We ran PBE+D3 on Ga2AlAs3 (space group Imm2) (+0.8% uniaxial strain along [010]) and found that its volume per atom is 23.4 Å^3/atom. We ran PET-OMat-S (machine-learned potential) on BaCaMn2O6 (space group Fm-3m) (remark: not the ground state) and found that its isotropic shear modulus μ (Hill approximation) is 82.25 GPa, its Young's modulus (Voigt–Reuss–Hill average) is 199.9 GPa, its elastic stiffness coefficient c11 is 208.2 GPa, its elastic stiffness coefficient c12 is 71.20 GPa, its elastic stiffness coefficient c44 is 92.93 GPa and its Poisson's ratio from the Hill-averaged bulk and shear moduli is 0.215. When ZrVN2 (space group P4/mmm, No. 123) is calculated with DFT-PBEsol, the longitudinal sound velocity v_l (polycrystalline) is 8.245 km s⁻¹, the v_t (polycrystal) is 4.788 km s⁻¹ and the Debye temperature from elastic constants is 725.4 K. When a two-dimensional crystal of GeSb2Se4 is calculated with DFT-r2SCAN, the computed VBM–CBM gap is 0.26 eV. We ran rigid-ion Morse (force field) on MgZnO2 (space group Cm) (-1% uniaxial strain along [100]) and found that its volume per atom is 11.8 Å^3/atom. When ordered Mg0.25Zn0.75O (space group Cm, No. 8) (+5.4% shear strain between [010] and [100]) is calculated with DFT (LDA), the energy difference ΔE with respect to the unstrained lattice is 4.214 meV per atom and the tangential stress is 2.172 GPa. When VCoSi (space group F-43m, No. 216) is calculated with DFT-PBEsol (remark: doubtful), the ⟨ε_∞⟩ is 27.68 and the long-wavelength index of refraction (isotropic average) is 5.261. When Nb3Sb (space group Pm-3n) (-1% biaxial strain in the (111) plane) is calculated with PET-OMat-S (machine-learned potential), the volume per atom is 18.6 Å^3/atom. Measurements on unstrained Nb3Sb (Pm-3n) find a volume of 18.19 Å³/atom (diffraction). We ran HSEsol on InGa2As2Sb (space group P3m1) and found that its computed VBM–CBM gap is 0.00 eV. We ran r2SCAN+rVV10 on baddeleyite-type NbNO (+3% biaxial strain in the (001) plane) and found that its computed lowest direct band-gap energy E_dir is 1.929 eV. As measured, NbNO (P21/c) has an optical gap of 2.1 eV (at an unstated temperature, on a film). When ordered AlSb0.25As0.75 (space group P-43m, No. 215) is calculated with PET-OMat-S+D3(BJ) (machine-learned potential), the lowest Γ-point phonon frequency excluding acoustic modes (imaginary reported as negative) is 74.29 1/cm. We ran LAK on SrMg3 (space group P63/mmc, No. 194) and found that its density of states N(E) averaged over approximately E_F ± 0.2 eV is 0.634 states/eV per atom. When MnCoPt3Pd3 (space group P-4m2, No. 115) is calculated with DFT-PBE, the heat of formation is -0.15 eV atom⁻¹. We ran DFT-r2SCAN on Pb4CCl4 (space group I4/mmm, No. 139) and found that its volume per atom is 25.3 Å^3/atom. When ordered NiSi0.25Ge0.75 (space group Pm, No. 6) (+2% biaxial strain in the (001) plane, other dimensions held) is calculated with DFT-r2SCAN, the density of states N(E) averaged over approximately E_F ± 0.2 eV is 0.294 states/eV per atom, the energy difference ΔE with respect to the unstrained lattice is 11.16 meV per atom and the average in-plane normal stress (+ tensile, − compressive) is 6.726 GPa. We ran DFT-PBE on La4PdNiO8 (space group C2/m, No. 12) (at 3 GPa) (remark: not the ground state) and found that its density of states N(E) averaged over approximately E_F ± 0.4 eV is 0.143 states/eV per atom, its electron spin polarization in an energy window around E_F is -14.15 % and its highest spin moment of any atom is 1.030 μ_B.